Calculated properties

According to r²SCAN+rVV10, Bi2SbAsSeTe5 (Pm, #6) has a theoretical lowest direct band-gap energy E_dir of 0.147 eV.
According to r2SCAN, Pt2GeSi (Cm) (remark: doubtful: it includes the strain energy of another functional's geometry) has an E_form of -0.56 eV per atom.
According to PBE, ordered Sn0.2Si0.8C (P3m1, #156) has a bulk modulus of 188 GPa.
According to PET-MAD-S 1.6 (machine-learned potential), SnGe4C (P3m1) has a bulk modulus of 69 GPa.
According to PBE, a Sc(Y) center in LaYAl2O6 (R32, #155) (1/4 substitution) has an energy of substitution of 1.13 eV.
At the PBEsol level, a HfMoCN(11-20) slab (P3m1, #156) (film thickness 4.5 Å) shows a theoretical band gap Eg of 0.00 eV.
According to PBE, GdH3O3 (P63/m) has a lattice parameter a of 6.415 Å, a unit cell dimension c of 3.621 Å, a ρ of 5.359 g cm⁻³, an average distance from each atom to its closest neighbor of 1.187 Å and a shortest interatomic distance of 0.974 Å. In the lab, GdH3O3 (P63/m) shows a = 6.345, c = 3.63 Å and a density of 5.56 g/cm³.
At the PBEsol level, a Ga(Sn) center in Cs2SnI6 (Fm-3m, #225) (1/4 substitution) shows a lattice parameter a of 11.47 Å, an average of the 6 shortest interatomic distances from the doping site of 2.781 Å and a relative change in volume per atom of -1.881 %.
According to PBE, Li4SiCPN3 (Amm2, #38) (remark: doubtful: it includes the strain energy of another functional's geometry) has a Li4C2PN3–Li4Si2PN3 mixing energy (Amm2 endmembers as reference) of 12.60 meV per atom.
According to r2SCAN, a Sb(Ge) center (site 2 of 5) in ordered Si0.5Ge2.5N4 (Pm, #6) (20% Sb doping) has a lattice parameter a of 7.907 Å, a b-axis length of 3.099 Å, a unit cell dimension c of 7.951 Å, an average of the 4 shortest interatomic distances from the doping site of 2.068 Å and a relative change in volume per atom of 3.485 %.
According to PBE, a Ti4NbN5(100) slab (I4/m, #87) (film thickness 13.5 Å) has an average distance from each atom to its closest neighbor of 2.054 Å, a slab thickness between the outermost nuclei of 12.87 Å and a shortest interatomic distance of 1.905 Å.
At the LDA level, a V(B)× center in AlBNP (P3m1, #156) (36-atom supercell, elemental reference states) (remark: doubtful: it includes the strain energy of another functional's geometry) shows an E_f of 3.44 eV.
According to PET-OMAD-S (machine-learned potential), PbCdSe2 (R-3m, #166) has a lowest optical-branch frequency at the BZ center (negative for an imaginary mode) of 62.77 cm^-1.
At the optB88-vdW level, MnP-type PtSi (remark: doubtful: it includes the strain energy of another functional's geometry) shows an E_form of -0.54 eV per atom. As measured, it has a formation enthalpy of -120 kJ/mol (298.15 K).
According to HSE06@PBE, a CaCdF4(11-20) slab (R-3m, #166) (film thickness 7.6 Å) has an IP of 8.69 eV.
At the PBEsol level, a Zr2CN(110) slab (P4/mmm, #123) (film thickness 11.5 Å) shows a density of states at the Fermi energy of 0.234 states/eV per atom.